Simulation summary

M11 gives H$_{2}$InBr$_{5}$ (space group #1) a calculated minimum direct energy gap of 8.851 eV.
HSE06+D3 gives Si$_{2}$SeS$_{3}$ (space group #164) an ω$_{max}$(Γ) of the simulation cell of 570.3 cm-1 and an energy relative to the composition-weighted average of SiS$_{2}$ and SiSe$_{2}$ in their P$\bar{3}$m1 forms of 12.00 meV/atom.
PBEsol predicts that the lanthanum zinc silicide LaZnSi$_{3}$ (space group #119) has a bulk modulus K of 87 GPa.
LDA gives bcc tantalum (+6.75% [110]/[001] shear strain) a density of states within about 0.2 eV of the Fermi energy of 1.363 states/eV per atom, a mean carrier speed at the Fermi energy of 5.986 10⁵ m/s, a direction-averaged Drude plasma frequency of 9.417 eV, a mean ρ$_{0}$ × λ over crystal directions of 3.913 10⁻¹⁶ Ω m², a strain energy of 18.25 meV/atom and a σ$_{shear}$ of 4.412 GPa. Measurements on unstrained Ta (Im-3m) find a plasma energy of 7.2 eV (295 K, Drude fit).
PBEsol predicts that Al$_{2}$GaPSb$_{2}$ (space group #156) (ε$_{biax}$ = +3.6% in the (0001) plane) (remark: without LO-TO splitting) has a top zone-centre optical mode of 408 cm-1.
HSE12s predicts that Sc2Pd2CuAu (space group Amm2) (on the lattice of Sc2Pd2AgAu) has a density of states within about 0.2 eV of the Fermi energy of 0.491 states/eV per atom.
GAM gives Ti$_{2}$ZrHfGe$_{2}$Si$_{6}$ (space group #5) an E$_{form}$ of -0.82 eV per atom.
HSE06 gives Y$_{6}$C$_{2}$NO$_{3}$ (space group #12) (2 GPa) an average volume per atom of 14.6 Å3/atom.